Calculated properties

We ran r2SCAN on HfCdN2 (R-3m, rhombohedral) (+0.8% biaxial strain in the (0001) plane) and found that its atomic volume is 13 Å³/atom.

When ZnW3 (Pm-3n, cubic) is calculated with WC, the atomic volume is 15 Å³/atom.

We ran PET-OMAD-S (machine-learned potential) on HfZr2B2 (C2/m) and found that its atomic volume is 17 Å³/atom.

When VZnF6 (P312, trigonal) is calculated with PBEsol, the atomic volume is 12 Å³/atom.

We ran PET-MAD-S 1.6 (machine-learned potential) on titanium dioxide-B and found that its atomic volume is 12 Å³/atom. Experiment gives TiO2 (P42/mnm) a volume of 10.39 Å³/atom (diffraction).

When CdAgLaAs2 (P3m1, trigonal) is calculated with SCAN+rVV10, the atomic volume is 24 Å³/atom.

We ran PET-MAD-S 1.6+D3(BJ) (machine-learned potential) on SAt (P-1) and found that its atomic volume is 37 Å³/atom.

We ran SevenNet-l3i5 (machine-learned potential) on NbSi (P2_13, cubic) and found that its atomic volume is 16 Å³/atom.

When TeSe2 (C2, monoclinic) (at 4 GPa) is calculated with PET-OMat-S+D3(BJ) (machine-learned potential), the atomic volume is 24 Å³/atom.

We ran HISS on PtMnF6 (R-3, rhombohedral) and found that its atomic volume is 14 Å³/atom. Experimentally, it has a volume of 13.30 Å³/atom (diffraction).

When Sn2Ge3S2Se3 (R3m, rhombohedral) (-1.5% uniaxial strain along [0001]) is calculated with HSE06, the atomic volume is 24 Å³/atom.

We ran AM05 on InAuLi2 (F-43m, cubic) and found that its atomic volume is 17 Å³/atom. Experimentally, it has a volume of 16.90 Å³/atom (diffraction).

When Ta2CB (P-6m2, hexagonal) is calculated with HSE06, the atomic volume is 14 Å³/atom.

We ran PBEsol on Pb2SeTe (R-3m, rhombohedral) (+1.5% biaxial strain in the (0001) plane) and found that its atomic volume is 31 Å³/atom.

When Mo3TaW2 (P4mm, tetragonal) is calculated with PET-OMat-S (machine-learned potential), the atomic volume is 16 Å³/atom.

We ran mBEEF on Sc2SbS (R3m, rhombohedral) and found that its atomic volume is 22 Å³/atom.

We ran MACE-MPA-0 (machine-learned potential) on Ta4Sr2Ca3Ba3O18 (P-6, hexagonal) and found that its atomic volume is 16 Å³/atom.

When rock-salt germanium monosulfide (Fm-3m, cubic) is calculated with MACE-MPA-0 (machine-learned potential), the atomic volume is 20 Å³/atom. Measurements on GeS (Pnma) find a volume of 20.54 Å³/atom (diffraction).

When Al2Ru3Ta (P4/mmm, tetragonal) is calculated with PBEsol, the atomic volume is 14 Å³/atom.

We ran PET-OMat-S (machine-learned potential) on AgAl5Ti2 (Amm2, orthorhombic) and found that its atomic volume is 16 Å³/atom.

When Al4NiRhRu2 (Pmm2, orthorhombic) is calculated with HISS, the atomic volume is 13 Å³/atom.

When Zr4HfS3Se7 (P3m1, trigonal) (+2% uniaxial strain along [11-20]) is calculated with CHGNet 0.3.0+D3(BJ) (machine-learned potential), the atomic volume is 24 Å³/atom.

We ran PBEsol on NbRuMo4 (Cmmm) and found that its atomic volume is 15 Å³/atom.

We ran rVV10 on ZrHf2S2Se4 (P3m1) and found that its atomic volume is 25 Å³/atom.